Calculated properties

## Be3Mn4Si3O12S (space group P-43n)
vdW-DF2 results
remark: in its own antiferromagnetic order
magnetic moment: 0.00 Bohr magnetons per atom

## NiPS3 (space group C2/m)
PBE+U results
remark: in its own antiferromagnetic order
magnetic moment: 0.00 Bohr magnetons per atom

## EuIn2As2 (space group P63/mmc)
BLYP results
magnetic moment: 1.39 Bohr magnetons per atom
experiment: saturation moment per atom 1.38 μB (single crystal, in a saturating field, 2 K, magnetization isotherm)

## C16 Zr2Ni
vdW-DF2 results
magnetic moment: 0.00 Bohr magnetons per atom

## BaCoF4 (space group Cmc21)
r²SCAN+D3 results
remark: in its own antiferromagnetic order
magnetic moment: 0.00 Bohr magnetons per atom

## BaY2CuO5 (space group Pnma)
r²SCANh results
remark: in its own antiferromagnetic order
magnetic moment: 0.00 Bohr magnetons per atom

## PbFeO(BO3) (space group Pnma)
PBE+D3 results
remark: D3 may have made this false; in its own antiferromagnetic order
magnetic moment: 0.00 Bohr magnetons per atom

## rock salt GdN
PBEsol results
magnetic moment: 3.50 Bohr magnetons per atom
experiment: saturation moment per atom 3.5 μB

## jacobsite (MnFe2O4)
PBE+U results
magnetic moment: 0.71 Bohr magnetons per atom
experiment: saturation moment per atom 0.714 μB (extrapolated to 0 K)

## TbFeO3 (space group Pnma)
r²SCAN+rVV10 results
remark: in its own antiferromagnetic order; 4f moments left out
magnetic moment: 0.00 Bohr magnetons per atom

## CoNb2O6 (space group Pbcn)
PBE+U results
magnetic moment: 0.33 Bohr magnetons per atom

## L12 ScRh3
RPBE results
magnetic moment: 0.00 Bohr magnetons per atom

## Heusler Ru2MnGa (space group Fm-3m)
AM05 results
remark: in its own antiferromagnetic order
magnetic moment: 0.00 Bohr magnetons per atom

## half-Heusler TiCoSn
vdW-DF2 results
magnetic moment: 0.28 Bohr magnetons per atom
experiment: saturation moment per atom 0.119 μB (C1_b half-Heusler)

## γ′-Fe4N
HSE06+D3 results
magnetic moment: 2.20 Bohr magnetons per atom
experiment: saturation moment per atom 1.8 μB (γ', 0 K)

## C40 NbSi2 (space group P6222)
optB88-vdW results
magnetic moment: 0.00 Bohr magnetons per atom